Simulation summary

- LuMnO3 (P63cm): optB86b-vdW lattice parameter along the a axis 5.994 Å, unit-cell parameter c 11.446 Å; vs experimental value: a = 6.046, c = 11.407 Å (diffraction)
- hexagonal SZn: r2SCAN meta-GGA lattice parameter along the a axis 3.809 Å, unit-cell parameter c 6.248 Å; vs experimental value: a = 3.814, c = 6.258 Å (wurtzite, 298 K)
- AlNi₂Ta (Fm-3m, #225): revTPSS lattice parameter along the a axis 5.916 Å; vs experimental value: a = 5.96 Å
- SrGeO3 (Pm-3m): optB88-vdW lattice parameter along the a axis 3.839 Å